According to r²SCAN, trigonal Al3PAsSb in P3m1, no. 156 (ε_biax = +2.4% in the (11-20) plane) has a unit cell dimension a of 4.141 Å, a c-axis lattice parameter of 10.28 Å, a D_calc of 3.420 g cm⁻³, a ⟨d_NN⟩ of 2.480 Å, a shortest P–X distance (X in the first shell) of 2.408 Å and a maximum first-shell P–neighbour separation r_max of 2.511 Å.

At the r²SCAN level, ZrRhSb in F-43m shows a unit cell dimension a of 6.298 Å, a D_calc of 8.398 g cm⁻³, a ⟨d_NN⟩ of 2.727 Å, a shortest Rh–X distance (X in the first shell) of 2.727 Å and a maximum first-shell Rh–neighbour separation r_max of 2.727 Å. As measured, ZrRhSb (F-43m) has a = 6.261 Å.

At the r²SCAN level, CaBi2SnO6 in R3 (at 6 GPa) shows a unit cell dimension a of 5.822 Å, a c-axis lattice parameter of 14.23 Å, a D_calc of 8.021 g cm⁻³, a ⟨d_NN⟩ of 2.128 Å and an average nearest-neighbor distance at the 6-coordinate Sn site of 2.065 Å.

At the r²SCAN level, tetragonal yttrium orthoniobate ([001] axis strained uniaxially by -1.5%) shows a unit cell dimension a of 5.212 Å, a c-axis lattice parameter of 10.82 Å, a D_calc of 5.555 g cm⁻³, a ⟨d_NN⟩ of 1.952 Å, a shortest O–X distance (X in the first shell) of 1.874 Å and a maximum first-shell O–neighbour separation r_max of 1.874 Å. Measurements on unstrained YNbO4 (fergusonite, tetragonal, I41/a) find a density of 5.7 g/cm³ (natural mineral). Measurements on unstrained YNbO4 (fergusonite-(Y), scheelite type, I41/a) find a = 5.16, c = 10.89 Å.

According to r²SCAN, tetragonal Sn2AgMgSr in I-4m2, no. 119 has a unit cell dimension a of 4.643 Å, a c-axis lattice parameter of 12.31 Å, a D_calc of 5.723 g cm⁻³, a ⟨d_NN⟩ of 2.988 Å, a shortest Sr–X distance (X in the first shell) of 3.575 Å and a maximum first-shell Sr–neighbour separation r_max of 3.854 Å.

According to GGA-PBEsol, monoclinic Pt2Fe in C2/m, no. 12 has a unit cell dimension a of 3.836 Å, a cell length b of 3.836 Å, a c-axis lattice parameter of 6.006 Å, a D_calc of 17.69 g cm⁻³, a ⟨d_NN⟩ of 2.627 Å and an average distance between Fe and its 12 nearest neighbours of 2.656 Å.

According to HSE, tetragonal Al2AsP in P-4m2, no. 115 has a unit cell dimension a of 3.943 Å, a c-axis lattice parameter of 5.578 Å, a D_calc of 3.060 g cm⁻³, a ⟨d_NN⟩ of 2.402 Å and an average distance between Al and its 4 nearest neighbours of 2.415 Å.

According to r²SCAN, trigonal Al2PSb in P3m1, no. 156 (ε_biax = +2% in the (0001) plane) has a unit cell dimension a of 4.183 Å, a c-axis lattice parameter of 6.734 Å, a D_calc of 3.363 g cm⁻³, a ⟨d_NN⟩ of 2.473 Å, a shortest Sb–X distance (X in the first shell) of 2.619 Å and a maximum first-shell Sb–neighbour separation r_max of 2.674 Å.

At the r²SCAN level, rhombohedral Al2GaInN4 in R3m, no. 160 (ε_biax = -2.4% in the (0001) plane) shows a unit cell dimension a of 3.140 Å, a c-axis lattice parameter of 32.21 Å, a D_calc of 5.335 g cm⁻³, a ⟨d_NN⟩ of 1.912 Å, a shortest Ga–X distance (X in the first shell) of 1.909 Å and a maximum first-shell Ga–neighbour separation r_max of 1.941 Å.

At the r2SCAN+D3(BJ) level, monoclinic indium(II) selenide shows a unit cell dimension a of 11.73 Å, a cell length b of 4.104 Å, a D_calc of 5.991 g cm⁻³, a ⟨d_NN⟩ of 2.677 Å and an angle β between the conventional lattice vectors a and c of 110.3 deg. Measurements on InSe (phase not stated) find a density of 5560 kg/m³, or 5.56 g/cm³.

At the r²SCAN level, double perovskite NbScBa2O6 (4 GPa) shows a unit cell dimension a of 8.180 Å, a D_calc of 6.170 g cm⁻³, a ⟨d_NN⟩ of 2.181 Å, a shortest Sc–X distance (X in the first shell) of 2.102 Å, a maximum first-shell Sc–neighbour separation r_max of 2.102 Å and a relative change in volume ΔV/V_0 of -2.324 %. Measurements on NbScBa2O6 (Fm-3m) at ambient pressure find a = 8.234 Å (X-ray powder diffraction).

According to r²SCAN, CrPt2Ni in P4/mmm has a unit cell dimension a of 3.844 Å, a c-axis lattice parameter of 3.696 Å, a D_calc of 15.23 g cm⁻³, a ⟨d_NN⟩ of 2.666 Å and an average distance between Ni and its 12 nearest neighbours of 2.684 Å.

According to r²SCAN, tetragonal TaNO in I4_1md, no. 109 (ε_biax = +1.5% in the (001) plane) has a unit cell dimension a of 3.966 Å, a c-axis lattice parameter of 10.07 Å, a D_calc of 8.845 g cm⁻³, a ⟨d_NN⟩ of 1.951 Å, a shortest N–X distance (X in the first shell) of 1.930 Å and a maximum first-shell N–neighbour separation r_max of 2.068 Å.

At the r2SCAN+rVV10 level, orthorhombic SnHgSe in Cmme, no. 67 shows a unit cell dimension a of 5.912 Å, a cell length b of 6.007 Å, a c-axis lattice parameter of 8.952 Å, a D_calc of 8.322 g cm⁻³, a ⟨d_NN⟩ of 2.827 Å and a shortest Hg–X distance (X in the first shell) of 2.956 Å.

According to r²SCAN, orthorhombic Al4InSb5 in Imm2, no. 44 (ε_biax = +3% in the (001) plane) has a unit cell dimension a of 4.553 Å, a cell length b of 22.76 Å, a c-axis lattice parameter of 6.061 Å, a D_calc of 4.398 g cm⁻³, a ⟨d_NN⟩ of 2.713 Å and a shortest In–X distance (X in the first shell) of 2.824 Å.

At the r²SCAN level, monoclinic V2GaAlO8 in Cm, no. 8 shows a unit cell dimension a of 11.83 Å, a cell length b of 3.613 Å, a c-axis lattice parameter of 6.464 Å, a D_calc of 4.119 g cm⁻³, a ⟨d_NN⟩ of 1.764 Å and an angle β between the conventional lattice vectors a and c of 107.7 deg.